According to r2SCAN+rVV10, Pb<sub>4</sub>AtI<sub>7</sub> (Cm, No. 8) has a volume per atom of 43 Å3/atom.

According to PBEsol, CsPdBr3 (C2/m) (+1.5% biaxial strain in the (100) plane) has a calculated band-gap energy of 1.3 eV.

At the rVV10 level, Au2BrI (P42cm) shows a calculated minimum direct band gap of 1.263 eV.

According to PBEsol, thorium nitride fluoride (R-3m, No. 166) (+2.25% (0001) biaxial strain) (remark: without LO-TO splitting) has a maximum zone-center phonon frequency (no LO-TO splitting) of 569 cm⁻¹.

According to MS-PBEl, β-Ti3Au (Pm-3n) has a DOS near E<sub>F</sub> (about ±0.2 eV) of 0.914 states/eV per atom.

According to HSE06, Pt5Li (P4/mmm) has a lowest zone-center optical phonon frequency (negative if imaginary) of 40.48 cm⁻¹.

At the PBEsol+DMFT level, Al<sub>3</sub>PtWTi (Amm2, No. 38) shows a largest long-lived d-shell local moment in the paramagnetic state of 0.090 Bohr magnetons, a largest unscreened (instantaneous) d-shell local moment of 1.603 Bohr magnetons and an effective mass enhancement of 1.077.

At the G0W0+BSE level, InCaCl<sub>3</sub> (Cmcm, No. 63) shows a lowest direct exciton binding energy of 0.809 eV, a first bright exciton energy E<sub>X</sub> of 4.990 eV and an index of refraction at 589 nm (excitons included) of 1.987.

At the B3LYP level, Ca3SeC3 (P-6m2) (-1.5% uniaxial strain along [0001]) shows a lowest zone-center optical phonon frequency (negative if imaginary) of 82.48 cm⁻¹.

At the PET-OMAD-S (machine-learned potential) level, MoW<sub>4</sub> (Fmmm, No. 69) (+1.6% axial strain in the [010] direction) shows an E<sub>strain</sub> of 3.725 meV/atom and a uniaxial tensile stress (negative in compression) of 4.753 GPa.

According to SevenNet-l3i5 (machine-learned potential), Zn5SSe3Te (R3m) has a ΔH<sub>f</sub> of -0.7 eV atom⁻¹.

At the r2SCAN50 level, Al<sub>2</sub>Ga<sub>2</sub>BAs<sub>5</sub> (R3m, No. 160) (+0.5% (10-10) biaxial strain) shows a volume per atom of 21 Å3/atom.

Experimentally, Au3Zn (Cmce) has a volume of 16.26 Å³/atom (diffraction). At the vdW-DF-C09 level, Au3Zn (I4/mmm) shows a volume per atom of 16 Å3/atom.

In experiments on GaP (P63mc), the band gap is 2.19 eV (nanostructure, film, 10 K, photoluminescence excitation). At the SCAN0 level, hexagonal gallium monophosphide (+1.2% (10-10) biaxial strain) shows a calculated band-gap energy of 2.8 eV.

At the LDA level, SnIn<sub>2</sub>MgO<sub>6</sub> (P-3m1, No. 164) (remark: doubtful: it includes the strain energy of another functional's geometry) shows a ΔH<sub>f</sub> of -1.9 eV atom⁻¹.

At the r2SCAN level, Pt4SiP (R-3m) shows a DOS near E<sub>F</sub> (about ±0.2 eV) of 0.736 states/eV per atom, an unscreened plasma energy averaged over polarisation directions of 5.801 eV, a Drude ħω_p (ab-plane component) of 5.786 eV, an unscreened plasma frequency along c of 5.830 eV, a mean ρ<sub>0</sub> × λ over crystal directions of 8.239 10⁻¹⁶ Ω m² and a (ρλ)_ab of 8.225 10⁻¹⁶ Ω m².